formula; space group; system; measured; method; result
ZnZr2Ti; P4/mmm; -; -; PET-MAD-S 1.6 (machine-learned potential); volume 20 Å³/atom
MgMoSe4; P2/c; -; -; DFT-PBEsol; formation energy -0.4 eV/atom
NaCl-type GaN; -; -2% uniaxial strain along [001]; unstrained GaN (P63mc): volume 11.52 Å³/atom (diffraction); DFT-PBEsol; volume 9 Å³/atom
TiSi2-type TiGe2; -; -1.5% uniaxial strain along [001]; -; DFT (LDA); lowest optical phonon at the zone centre (negative if imaginary) 91.31 cm⁻¹